Computed values

Crystal; Space group; Case; Functional; Remark; Result; measured
MnZn6; Cmmm; -; mBEEF; -; "density of states within about 0.4 eV of the Fermi level 0.375 states/eV per atom; spin polarisation near the Fermi level -41.72 %; largest spin moment on one atom 3.442 μB"; -
CuVO3; Im-3; -3% equibiaxial strain in (001); BEEF-vdW; -; density of states within about 0.4 eV of the Fermi level 0.481 states/eV per atom; -
MnAl12; Im-3; -; WC; -; density of states within about 0.4 eV of the Fermi level 0.294 states/eV per atom; -
Rh3Ni3Ru2Al8; P4/mmm; +1% biaxial strain in the (001) plane, other dimensions held; r²SCAN+SOC; -; "density of states within about 0.4 eV of the Fermi level 0.337 states/eV per atom; energy relative to the unstrained cell 3.653 meV/atom; mean in-plane stress, positive in tension 4.385 GPa"; -
Mo3VSe8; Pmm2; -; r²SCAN; -; density of states within about 0.4 eV of the Fermi level 0.326 states/eV per atom; -
Fe3B; Pnma; +1% uniaxial strain along [001]; r²SCAN; -; "density of states within about 0.4 eV of the Fermi level 0.566 states/eV per atom; spin polarisation near the Fermi level -46.33 %; largest spin moment on one atom 2.574 μB"; -
Ni10HgAu; C2/m; +2.25% shear, axes [010] and [100]; HSE06; doubtful: the cells may be in different spin or electronic states, so their differences needn't come from the stated change; "density of states within about 0.4 eV of the Fermi level 0.296 states/eV per atom; spin polarisation near the Fermi level -23.89 %; largest spin moment on one atom 1.079 μB; energy relative to the unstrained cell -1.048 meV/atom; shear stress 1.292 GPa"; -
Ti8GaN4; I4/m; -; SCAN+rVV10; -; density of states within about 0.4 eV of the Fermi level 0.514 states/eV per atom; -
WNb3S7Te; Pm; +1.2% equibiaxial strain in (001); v2-sregTM; -; density of states within about 0.4 eV of the Fermi level 0.576 states/eV per atom; -
Mg2Y2Rh4SnSi3; P1; -; HISS; -; density of states within about 0.4 eV of the Fermi level 0.329 states/eV per atom; -
fcc cobalt; -; collinear uudd ordering; r²SCAN; -; "density of states within about 0.4 eV of the Fermi level 1.511 states/eV per atom; largest spin moment on one atom 1.668 μB"; Co (cubic close-packed (fcc), nanocrystalline, Fm-3m): ordered moment = 1.8 μB (film, 21.6 nm, for Co, 300 K, SQUID magnetometry)
Co6LiZnGa4; I4/mmm; +0.5% biaxial strain in the (100) plane; HSE06; -; "density of states within about 0.4 eV of the Fermi level 0.285 states/eV per atom; energy relative to the unstrained cell 0.618 meV/atom; mean in-plane stress, positive in tension 1.723 GPa"; -
InSb (indium antimonide); Cmcm; +2% equibiaxial strain in (100); r²SCAN; -; "density of states within about 0.4 eV of the Fermi level 0.385 states/eV per atom; mean in-plane stress, positive in tension 1.596 GPa"; -
In5AlN3As3; P3m1; -; MVS; -; density of states within about 0.4 eV of the Fermi level 0.118 states/eV per atom; -
Ga (gallium); R-3m; -0.75% equibiaxial strain in (0001); GGA-PBEsol; -; "density of states within about 0.4 eV of the Fermi level 0.270 states/eV per atom; mean in-plane stress, positive in tension -0.896 GPa"; -
CoPt2Ni9; P4/mmm; uniaxial strain ε = +0.8% along [100]; GGA-PBEsol; -; "density of states within about 0.4 eV of the Fermi level 1.450 states/eV per atom; spin polarisation near the Fermi level -56.79 %; largest spin moment on one atom 1.793 μB; energy relative to the unstrained cell 0.361 meV/atom; uniaxial stress, positive in tension 1.381 GPa"; -